Al3B3N4As2 in P3m1, #156 (-0.5% isotropic strain within the (0001) plane) was studied in r2SCAN+rVV10, where its density of states within about 0.4 eV of the Fermi level equals 0.093 states/eV per atom, its energy relative to the unstrained cell equals 0.730 meV/atom and its mean in-plane stress, positive in tension equals -1.858 GPa.
Ti2NbCo8Al in Fmmm, #69 was studied in r²SCAN, where its longest distance from Nb to its first shell of neighbours equals 2.753 Å.
Within WC, L12 NbCo3 in Pm-3m, #221 (-1.6% uniaxial strain parallel to [001]) is found to have a density of states within about 0.2 eV of the Fermi level of 0.983 states/eV per atom and a mean Fermi velocity of 2.626 10⁵ m/s.
Hf2Sn in I4/mmm, #139 (+3% isotropic strain within the (001) plane) was studied in MN15-L (remark: doubtful: the average over energy may be far from the value at the Fermi level itself, and can even change the other way), where its density of states within about 0.2 eV of the Fermi level equals 0.469 states/eV per atom.
LuLi4 in I4/m, #87 was studied in PBEsol, where its elastic constant C33 equals 35.62 GPa, its elastic constant C44 equals 14.18 GPa, its Poisson's ratio (Hill average) equals 0.286, its longitudinal speed of sound in a polycrystal equals 3.267 km/s, its transverse speed of sound in a polycrystal equals 1.790 km/s and its elastic Debye temperature equals 215.4 K.
Within r²SCAN, TlSe-type InGaSe2 is found to have a lattice constant a of 8.121 Å, a lattice constant c of 6.329 Å, a density of 5.450 g/cm³, a mean distance to the nearest neighbour of 2.616 Å, a shortest distance from Se to its first shell of neighbours of 2.433 Å and a longest distance from Se to its first shell of neighbours of 2.433 Å. Measurements on it find a = 8.051, c = 6.317 Å (X-ray diffraction).
Tl2CrF6 in P-3m1 was studied in PBEsol, where its lattice constant a equals 5.782 Å, its lattice constant c equals 4.812 Å, its density equals 6.851 g/cm³ and its mean distance to the nearest neighbour equals 2.074 Å.
Pb2Cd3SnS6 in P3m1, #156 was studied in PET-OMAD-S (machine-learned potential) (remark: without LO-TO splitting), where its highest zone-center phonon frequency equals 244 cm-1.